Computed values

CrTbTeO6 in P-31c
functional: r²SCAN+U
remark: 4f levels left out
calculated smallest valence-to-conduction band separation at the same k-point: 3.35 eV
calculated band gap with SOC: 3.20 eV

Ta2NiTe2O10 in P-1
functional: r²SCAN+U
rms vibrational amplitude of nickel along a single axis at T = 0 K: 0.041 Å
rms vibrational amplitude of tantalum along a single axis at T = 0 K: 0.028 Å
rms vibrational amplitude of tellurium along a single axis at T = 0 K: 0.033 Å
rms vibrational amplitude of oxygen along a single axis at T = 0 K: 0.056 Å

ZrZnSr2S5 in Cmc21
functional: DFT (r2SCAN)
first moment of the normalized strontium partial phonon density of states: 110 cm-1
first moment of the normalized zinc partial phonon density of states: 138 cm-1
first moment of the normalized zirconium partial phonon density of states: 147 cm-1
first moment of the normalized sulfur partial phonon density of states: 232 cm-1

ZnCa4O5 in I4
functional: DFT (r2SCAN)
V/N: 13.0 A^3/atom

Sr2CuZnO2Se2 in P3m1
functional: DFT (r2SCAN)
upper limit of the phonon spectrum: 573 cm-1
average phonon frequency ⟨ω⟩: 195 cm-1
Debye temperature Θ_D based on the mean phonon frequency ⟨ω⟩: 374 K
maximum phonon gap: 103 cm-1
zero-point energy: 36.3 meV/atom
specific isochoric heat capacity c_v at T = 298 K: 0.367 J/(g K)

Zr2FePdSb2 in I-42d
functional: DFT (r2SCAN)
rms vibrational amplitude of zirconium along a single axis at T = 0 K: 0.035 Å
rms vibrational amplitude of iron along a single axis at T = 0 K: 0.039 Å
rms vibrational amplitude of palladium along a single axis at T = 0 K: 0.034 Å
rms vibrational amplitude of antimony along a single axis at T = 0 K: 0.033 Å

GaInCuAgTe4 in I-4
functional: HSE06 + SOC
σ_aa/τ at zero doping and T = 600 K: 0.00040 ×10¹⁸ per Ω m s
σ_aa/τ at zero doping and T = 900 K: 0.014 ×10¹⁸ per Ω m s
intrinsic σ/τ along c at 600 K: 0.00039 ×10¹⁸ per Ω m s
intrinsic σ/τ along c at 900 K: 0.013 ×10¹⁸ per Ω m s

SrGe3Se4 in Pm
functional: r²SCAN+rVV10 and r²SCAN
C46: 1.1 GPa

BiSrSbO6 in P-31c
functional: DFT (r2SCAN)
specific isochoric heat capacity c_v at T = 298 K: 0.336 J/(g K)

Pd10Mg5Si16 in F-43m, electron transport
functional: r²SCAN + SOC
remark: The undoped crystal's own electrons and holes change the coefficient by 10 μV/K or more up to 10²¹ per cm³ at 300 K, up to 10²¹ at 600 K and up to 10²¹ at 900 K, and the second set's often at heavier doping and lower temperature too. Those values hang on the overlap, and on giving electrons and holes the same relaxation time. HSE06 gives these bands no gap
thermoelectric power at room temperature and a carrier density of 1e+18 cm⁻³: -73 μV K⁻¹
thermoelectric power at room temperature and a carrier density of 1e+19 cm⁻³: -73 μV K⁻¹
thermoelectric power at room temperature and a carrier density of 1e+20 cm⁻³: -73 μV K⁻¹
thermoelectric power at room temperature and a carrier density of 1e+21 cm⁻³: -41 μV K⁻¹

moganite (silicon(IV) oxide) in C2/c, evaluated at temperature T = 300 K
functional: DFT (r2SCAN)
lattice thermal conductivity: 5.9 W/mK
isotope-pure lattice thermal conductivity (LTC): 5.9 W/mK
phonon thermal conductivity κ_ph in grains of size 100 nm: 4.7 W/mK
lattice thermal diffusivity: 3.1 mm²/s
isochoric volumetric heat capacity: 1.93 MJ/(m³ K)
anharmonic phonon linewidth as a percentage of phonon frequency (weighted by heat capacity): 1.8
measured: SiO2 (amorphous, vitreous silica): thermal conductivity = 1.38 W/(m K) (298 K)

ordered ZnTe0.5Se0.5 in P3m1, evaluated at temperature T = 300 K
functional: r²SCAN+rVV10
cubic anharmonic force as a percentage of the harmonic force at classical thermal displacements: 22
percentage share of four-phonon interactions in the scattering of heat-conducting phonons: 18
percentage of κ_lat carried by phonon coherences: 0.00

Mg2SeO3F2 in Pnma, evaluated at temperature T = 300 K
functional: DFT (r2SCAN)
lattice thermal conductivity: 6.6 W/mK
isotope-pure lattice thermal conductivity (LTC): 6.7 W/mK
phonon thermal conductivity κ_ph in grains of size 100 nm: 4.7 W/mK
lattice thermal diffusivity: 2.4 mm²/s
isochoric volumetric heat capacity: 2.71 MJ/(m³ K)
anharmonic phonon linewidth as a percentage of phonon frequency (weighted by heat capacity): 1.4

lanthanum orthotantalate in I41/a
functional: DFT (r2SCAN)
remark: without LO-TO splitting
highest Γ-point phonon frequency: 827 cm-1
measured: LaTaO4 (P21/c): highest zone-centre phonon = 832 cm⁻¹ (polycrystal, 97.5% dense, infrared reflectivity fit)

Pb4SeBr6 in Imm2, electrons
functional: HSE06 + SOC
thermoelectric power at 900 K and a carrier density of 1e+18 cm⁻³: -624 μV K⁻¹
thermoelectric power at 900 K and a carrier density of 1e+19 cm⁻³: -426 μV K⁻¹
thermoelectric power at 900 K and a carrier density of 1e+20 cm⁻³: -236 μV K⁻¹
thermoelectric power at 900 K and a carrier density of 1e+21 cm⁻³: -73 μV K⁻¹

YBS3 in P21/c, evaluated at temperature T = 300 K
functional: DFT (r2SCAN)
phonon frequency below which 50% of the heat is carried for a grain size of 100 nm: 57 cm-1
phonon frequency below which 90% of the heat is carried for a grain size of 100 nm: 151 cm-1

Al3AsTe3 in Cm
functional: r²SCAN+rVV10
F_vib(50 K): 34 meV/atom
F_vib(100 K): 29 meV/atom
F_vib(200 K): 9 meV/atom
F_vib(298 K): -22 meV/atom
F_vib(600 K): -158 meV/atom
F_vib(1000 K): -397 meV/atom

InLiCs2Cl6 in R-3m
functional: r²SCAN+rVV10
heat of formation: -2.04 eV atom⁻¹

ScB4 in P4/mbm
functional: DFT (r2SCAN)
v_F,rms: 0.58 ×10⁶ m/s
ω_log: 27 meV
root-mean-square phonon energy ħω_2 weighted by electron–phonon coupling: 44 meV
λ⟨ω²⟩: 690 meV²
phonon energy at 50% of the integrated e-ph coupling strength λ: 20 meV
ħω_max: 170 meV

silver bismuth sulphide in R-3m
functional: DFT (r2SCAN)
remark: has imaginary modes
softest phonon mode frequency (negative if unstable): -47 cm-1
upper limit of the phonon spectrum: 253 cm-1

SrBa3Sb2O9 in P-1, evaluated at temperature T = 300 K
functional: DFT (r2SCAN)
lattice thermal conductivity: 0.78 W/mK
isotope-pure lattice thermal conductivity (LTC): 0.78 W/mK
phonon thermal conductivity κ_ph in grains of size 100 nm: 0.76 W/mK
lattice thermal diffusivity: 0.38 mm²/s
isochoric volumetric heat capacity: 2.07 MJ/(m³ K)
anharmonic phonon linewidth as a percentage of phonon frequency (weighted by heat capacity): 5.8

MgCd4S5 in R3m, electrons
functional: r²SCAN + SOC
thermoelectric power at 600 K and a carrier density of 1e+18 cm⁻³: -372 μV K⁻¹
thermoelectric power at 600 K and a carrier density of 1e+19 cm⁻³: -186 μV K⁻¹
thermoelectric power at 600 K and a carrier density of 1e+20 cm⁻³: -55 μV K⁻¹

TiIn2CaO6 in R3
functional: DFT (r2SCAN)
average self-force constant of Ca: 159 N/m
average self-force constant of In: 256 N/m
average self-force constant of Ti: 308 N/m
average self-force constant of O: 184 N/m

AuK5As2 in P63/mmc, mobile holes (h⁺)
functional: r²SCAN + SOC
remark: The undoped crystal's own electrons and holes change the coefficient by 10 μV/K or more up to 10¹⁸ per cm³ at 600 K and up to 10¹⁹ at 900 K, and the second set's often at heavier doping and lower temperature too. Those values, of which some even have their sign reversed, hang on the gap, and on giving electrons and holes the same relaxation time. r2SCAN usually makes a gap too narrow. HSE06 gives these bands a gap of 1.00 eV
thermoelectric power at 900 K and a carrier density of 1e+18 cm⁻³: -364 μV K⁻¹
thermoelectric power at 900 K and a carrier density of 1e+19 cm⁻³: 124 μV K⁻¹
thermoelectric power at 900 K and a carrier density of 1e+20 cm⁻³: 391 μV K⁻¹
thermoelectric power at 900 K and a carrier density of 1e+21 cm⁻³: 196 μV K⁻¹